{"compound": "Cu4HfIr", "space_group": "No. 216", "method": "sX-LDA", "electronic density of states near the Fermi level (within about 0.2 eV) [states/eV per atom]": 0.579}
{"compound": "SnZr3", "space_group": "No. 194", "method": "DFT-PBEsol", "electronic density of states near the Fermi level (within about 0.2 eV) [states/eV per atom]": 0.841}
{"compound": "NZr", "space_group": "No. 160", "method": "DFT-PBEsol", "electronic density of states near the Fermi level (within about 0.2 eV) [states/eV per atom]": 0.135, "intraband plasma frequency ω_p (isotropic average) [eV]": 2.248, "basal-plane Drude plasma energy ħω_p [eV]": 2.396, "free-carrier plasma energy in the c direction [eV]": 1.920, "⟨ρλ⟩ (orientational average) [10⁻¹⁶ Ω m²]": 40.09, "resistivity–mean free path product in the basal plane [10⁻¹⁶ Ω m²]": 35.56, "expt.": "NZr (Fm-3m): plasma energy = 8.07 eV (at room temperature, by spectroscopic ellipsometry, on an epitaxial film), plasma energy = 8.07 eV (film, 295 K, Drude-Lorentz fit to published optical spectra)"}
{"compound": "BaVNiP2", "space_group": "I-4m2", "system": "+0.8% biaxial strain in the (110) plane", "method": "DFT-HSE06", "electronic density of states near the Fermi level (within about 0.2 eV) [states/eV per atom]": 0.170, "spin polarization near the Fermi level [%]": 52.19, "maximum site-projected spin moment [Bohr magnetons]": 1.631}
{"compound": "GaGeMn2", "space_group": "No. 107", "method": "DFT-HSE06", "electronic density of states near the Fermi level (within about 0.2 eV) [states/eV per atom]": 0.404, "spin polarization near the Fermi level [%]": -35.92, "maximum site-projected spin moment [Bohr magnetons]": 4.176}
{"compound": "Ga4NSb3", "space_group": "No. 25", "method": "HSEsol", "electronic density of states near the Fermi level (within about 0.2 eV) [states/eV per atom]": 0.062}
{"compound": "GeSSc2Te3", "space_group": "No. 160", "system": "-1% (0001) biaxial strain", "method": "r2SCAN+rVV10", "electronic density of states near the Fermi level (within about 0.2 eV) [states/eV per atom]": 0.239, "ΔE vs. the undeformed cell [meV/atom]": 1.834, "half-trace of the in-plane stress tensor (compression negative) [GPa]": -1.144}
{"compound": "TiNbMoCu", "space_group": "F-43m", "system": "+1% biaxial strain in the (001) plane, other dimensions held", "method": "AM05", "electronic density of states near the Fermi level (within about 0.2 eV) [states/eV per atom]": 1.006, "average Fermi velocity [10⁵ m/s]": 3.361, "ΔE vs. the undeformed cell [meV/atom]": 3.230, "half-trace of the in-plane stress tensor (compression negative) [GPa]": 3.740}
{"compound": "N2SbSc4Te", "space_group": "No. 187", "method": "DFT (LDA)", "electronic density of states near the Fermi level (within about 0.2 eV) [states/eV per atom]": 0.600}
{"compound": "Pt2PdGa", "space_group": "Fmmm", "method": "BLYP", "electronic density of states near the Fermi level (within about 0.2 eV) [states/eV per atom]": 0.595}
{"compound": "Te2Ti", "space_group": "No. 186", "system": "+3% (0001) biaxial strain", "method": "LDA (VWN)", "electronic density of states near the Fermi level (within about 0.2 eV) [states/eV per atom]": 0.568}
{"compound": "Bi2GeS", "space_group": "No. 122", "system": "in the Tl2GeS lattice", "method": "DFT-HSE06", "electronic density of states near the Fermi level (within about 0.2 eV) [states/eV per atom]": 0.414}
{"compound": "AsIn2N", "space_group": "No. 156", "system": "-3% (10-10) biaxial strain", "method": "TM", "electronic density of states near the Fermi level (within about 0.2 eV) [states/eV per atom]": 0.135}
{"compound": "Al2CuLaZn", "space_group": "No. 119", "system": "in the LaAuZnAl2 lattice", "method": "DFT-r2SCAN", "electronic density of states near the Fermi level (within about 0.2 eV) [states/eV per atom]": 0.411, "intraband plasma frequency ω_p (isotropic average) [eV]": 5.255, "basal-plane Drude plasma energy ħω_p [eV]": 5.074, "free-carrier plasma energy in the c direction [eV]": 5.597, "⟨ρλ⟩ (orientational average) [10⁻¹⁶ Ω m²]": 13.72, "resistivity–mean free path product in the basal plane [10⁻¹⁶ Ω m²]": 14.72}
{"compound": "AlCuTe2", "space_group": "No. 160", "system": "+4.5% [1-100] uniaxial strain", "method": "DFT-r2SCAN", "electronic density of states near the Fermi level (within about 0.2 eV) [states/eV per atom]": 0.081, "ΔE vs. the undeformed cell [meV/atom]": 11.13, "longitudinal stress in uniaxial tension (+) or compression (−) [GPa]": 2.908}
{"compound": "CHf2N3Zr2", "space_group": "No. 25", "system": "in the Hf2Ti2CN3 lattice", "method": "rVV10", "electronic density of states near the Fermi level (within about 0.2 eV) [states/eV per atom]": 0.277}
{"compound": "BiO6PbPt", "space_group": "No. 149", "system": "-1.2% (0001) biaxial strain", "method": "vdW-DF3-opt2", "electronic density of states near the Fermi level (within about 0.2 eV) [states/eV per atom]": 0.342, "ΔE vs. the undeformed cell [meV/atom]": 2.652, "half-trace of the in-plane stress tensor (compression negative) [GPa]": -2.404}
{"compound": "Pd5Ru", "space_group": "No. 189", "system": "-1.5% [11-20] uniaxial strain", "method": "DFT (LDA)", "remark": "doubtful: the average over energy may be far from the value at the Fermi level itself, and can even change the other way", "electronic density of states near the Fermi level (within about 0.2 eV) [states/eV per atom]": 1.916}
{"compound": "D022 Pt3V", "space_group": "No. 139", "system": "-0.75% [110] uniaxial strain", "method": "WC", "electronic density of states near the Fermi level (within about 0.2 eV) [states/eV per atom]": 0.927, "average Fermi velocity [10⁵ m/s]": 3.123, "spin polarization near the Fermi level [%]": 28.41, "maximum site-projected spin moment [Bohr magnetons]": 0.575, "expt.": "unstrained Pt3V (phase not stated): ordered moment = 1 μB (for V, 1.7 K, atomically ordered)"}
{"compound": "CaCdMgZn2", "space_group": "No. 119", "method": "rVV10", "electronic density of states near the Fermi level (within about 0.2 eV) [states/eV per atom]": 0.517}
{"compound": "Cu3Ta4", "space_group": "No. 191", "method": "DFT-r2SCAN", "electronic density of states near the Fermi level (within about 0.2 eV) [states/eV per atom]": 0.736}
{"compound": "γ-As2Rh2Sr", "method": "WC", "electronic density of states near the Fermi level (within about 0.2 eV) [states/eV per atom]": 0.643}
{"compound": "Co2MgP2", "space_group": "No. 139", "method": "WC", "electronic density of states near the Fermi level (within about 0.2 eV) [states/eV per atom]": 0.497}
{"compound": "PdTa4", "space_group": "No. 69", "method": "DFT (LDA)", "electronic density of states near the Fermi level (within about 0.2 eV) [states/eV per atom]": 1.047}